Calculations on Cs3MoO3Br3 [R3] with HSE06 hybrid DFT yield a V/N of 31.6 Å³ per atom.
Calculations on AlInCo4Ti2 [P4/mmm, #123] with MACE-MPA-0 (machine-learned potential) (remark: without LO-TO splitting) yield a highest Γ-point phonon frequency of 356 cm^-1.
Calculations on Zn5MgSe2Te4 [P3m1, #156] with evGW0@r2SCAN yield a theoretical energy gap of 2.14 eV.
Calculations on μ-Co7Nb6 with r2SCAN meta-GGA yield a unit-cell parameter a of 4.864 angstrom, a c of 26.38 angstrom, a mass per unit volume of 8.938 g/cm3, a ⟨dNN⟩ of 2.548 angstrom, a shortest bond length from Co to its first coordination sphere of 2.410 angstrom and a maximum first-shell bond length around cobalt of 2.926 angstrom.
Calculations on CuScSe2 [P3m1] with r2SCAN meta-GGA yield an elastic stiffness coefficient c13 of 48.91 GPa, an elastic stiffness coefficient c33 of 124.5 GPa, an elastic stiffness coefficient c44 of 24.84 GPa, a VRH Poisson's ratio of 0.318, an aggregate compressional wave velocity VP of 4.736 km/s and a vt (polycrystal) of 2.447 km/s.
With PET-OMat-S (machine-learned potential), we obtain for PbMgSn3Se2Te3 [Amm2] (+1% biaxial strain in the (001) plane, other dimensions held) an E(ε) − E(0) of 1.923 meV/atom and a mean in-plane normal stress in the tension-positive convention of 0.978 GPa.
When unstrained SrAl2O4 (P21) is measured, the volume is 13.71 Å³/atom (diffraction). With rigid-ion Morse (force field), we obtain for strontium aluminate [P2_1, #4] (biaxially strained by -1% in the (100) plane) a V/N of 13.1 Å³ per atom.
With DFT (PBEsol), we obtain for AlCrZr4N2 [P-6m2, #187] (remark: doubtful) a unit-cell parameter a of 3.181 angstrom, a c of 14.03 angstrom, a mass per unit volume of 6.373 g/cm3 and a ⟨dNN⟩ of 2.403 angstrom.
As measured, unstrained Co2FeAl (L2_1, Fm-3m) has a saturation moment per atom of 1.23 μB. With r2SCAN meta-GGA, we obtain for Co2FeAl [Fm-3m] (+2.4% biaxial strain in the (110) plane, other dimensions held) a total magnetic moment per atom of 1.27 μB/atom.
With PBEsol+DMFT, we obtain for AuRhMn2Sb2 [P-4m2, #115] a maximum PM-phase persistent d-shell moment of 3.907 μ_B and a maximum short-time (τ = 0) d-shell moment of 4.000 μ_B.
With r2SCAN meta-GGA, we obtain for Fe2RuOsP4 [Pm, #6] a V/N of 12.4 Å³ per atom.
Calculations on Pb8AgCuAu2Ni4 [C2/m, #12] (at p = 2 GPa) with HSE06 hybrid DFT yield a density of states within about 0.4 eV of the Fermi energy of 0.422 states/eV per atom.
With r2SCAN meta-GGA, we obtain for Al3Cu6Eu2Ba [C2/m, #12] (biaxially strained by +1.2% in the (010) plane) a density of states within about 0.4 eV of the Fermi energy of 1.250 states/eV per atom, an electron spin polarization in an energy window around EF of 63.32 % and a largest on-site spin moment of 6.530 μ_B.
With r2SCAN+SOC, we obtain for Ga2Al4IrCe [P4/mmm, #123] (+4.5% shear deformation between [110] and [001]) a density of states within about 0.2 eV of the Fermi energy of 0.841 states/eV per atom.
Calculations on Nb2PdSe4 [C2/m] (on the lattice of Nb2PdTe4) with HISS yield a theoretical energy gap of 0.00 eV.
With DFT-LDA, we obtain for BiScPb2O6 [Fm-3m, #225] (lattice fixed to that of Ba2ScBiO6) a theoretical energy gap of 1.92 eV.
With DFT (PBEsol), we obtain for Cs2NbBr4I2 [I4/mmm] (remark: doubtful: a missing or small moment may come from starting with too little spin, or none) a density of states within about 0.2 eV of the Fermi energy of 1.055 states/eV per atom.
With HSE06 hybrid DFT, we obtain for InCu2BSe4 [C2, #5] an optical transition energy (median) of 5.639 eV.
Calculations on NiCaO2 [P4/mmm, #123] (at p = 4 GPa) with OFR2 yield a density of states within about 0.2 eV of the Fermi energy of 0.502 states/eV per atom, a ⟨vF⟩ of 2.467 10⁵ m/s, an electron spin polarization in an energy window around EF of -54.55 % and a largest on-site spin moment of 0.309 μ_B.
Calculations on AuAg2S2 [I4/mmm] with r2SCAN+D3(BJ) yield an E_form of -0.12 eV atom⁻¹.
Calculations on α-CO [P213] with r2SCAN+rVV10 yield a VRH Poisson's ratio of 0.323.
Calculations on Nb3Si2 [P4/mbm, #127] (biaxially strained by -2% in the (110) plane) with r2SCAN meta-GGA yield a lattice strain Δd/d0 of the (110) planes of 1.407 %.
With DFT-LDA, we obtain for arsenic monosulfide [C2/c, #15] (at p = 3 GPa) a mh* (harmonic average over directions) of 0.487 m_e.
Calculations on ZrPd2O6 [P-31m] with MS2 yield a mh* (harmonic average over directions) of 1.448 m_e.